LAK run on tetragonal ordered Sn0.25Si0.75O2 in P-4m2 (remark: doubtful: it includes the strain energy of another functional's geometry) finished: formation energy = -2.62 eV per atom
SevenNet-0+D3(BJ) (machine-learned potential) run on rhombohedral AlGaIn2As4 in R3m finished: formation energy = -0.25 eV per atom
SevenNet-l3i5 (machine-learned potential) run on triclinic SbPF10 in P-1 (remark: doubtful: it includes the strain energy of another functional's geometry) finished: formation energy = -2.38 eV per atom
MACE-MPA-0 (machine-learned potential) run on monoclinic Sn2Ge3SiN8 in C2/m finished: formation energy = -0.04 eV per atom
LAK run on monoclinic ordered InAs0.25Sb0.75 in Cm (remark: doubtful: it includes the strain energy of another functional's geometry) finished: formation energy = -0.32 eV per atom
PET-OMAD-S (machine-learned potential) run on orthorhombic In2AlGaN4 in Pmm2 (remark: doubtful: it includes the strain energy of another functional's geometry) finished: formation energy = -0.21 eV per atom
r2SCAN+D3(BJ) run on cubic BiHgMg in F-43m finished: formation energy = 0.03 eV per atom
PET-OMAD-S (machine-learned potential) run on rhombohedral ZrMgH6 in R-3m finished: formation energy = -0.28 eV per atom
MACE-MPA-0 (machine-learned potential) run on trigonal ZnMg2S3 in P3m1 finished: formation energy = -1.21 eV per atom
revPBE run on cubic Cu3SbTe4 in Pm-3m (remark: doubtful: it includes the strain energy of another functional's geometry) finished: formation energy = 0.24 eV per atom
DFT-LDA run on Mo4S7Se in Pm finished: formation energy = -1.20 eV per atom
PET-OMAD-S (machine-learned potential) run on orthorhombic AlGaCu in Pmmm finished: formation energy = -0.01 eV per atom
GGA-PBE run on Hf2ZrN2 in R3m finished: formation energy = -1.45 eV per atom
SevenNet-0 (machine-learned potential) run on CsInPb2F6 in R3 finished: formation energy = -2.27 eV per atom
r²SCAN run on SrCaTi2O6 in P4mm finished: formation energy = -3.46 eV per atom
MACE-MPA-0 (machine-learned potential) run on trigonal GeZn5O6 in P3m1 finished: formation energy = -1.44 eV per atom
rev-vdW-DF2 run on orthorhombic Mo3VSe8 in Imm2 finished: formation energy = -0.68 eV per atom
PBE+U run on tetragonal NiKCsF4 in P4/mmm finished: formation energy = -2.72 eV per atom
SevenNet-l3i5+D3(BJ) (machine-learned potential) run on MgLaScO4 in I4mm finished: formation energy = -3.06 eV per atom
GGA-PBEsol run on hexagonal SnIn in P6_3/mmc finished: formation energy = 0.08 eV per atom
RPBE run on monoclinic AlGa5N6 in Cm finished: formation energy = -0.61 eV per atom
r²SCAN run on cubic AgHgO in F-43m finished: formation energy = 0.00 eV per atom
r²SCAN run on tetragonal TaYO4 in P-4m2 (remark: doubtful: it includes the strain energy of another functional's geometry) finished: formation energy = -3.33 eV per atom [lab value: TaYO4 (M' monoclinic, P2/c): formation enthalpy = -2067 kJ/mol (powder, 298 K, oxide melt solution calorimetry with literature oxide enthalpies)]
GGA-PBE run on TiMoN2 in P-6m2 (remark: doubtful: it includes the strain energy of another functional's geometry) finished: formation energy = -1.13 eV per atom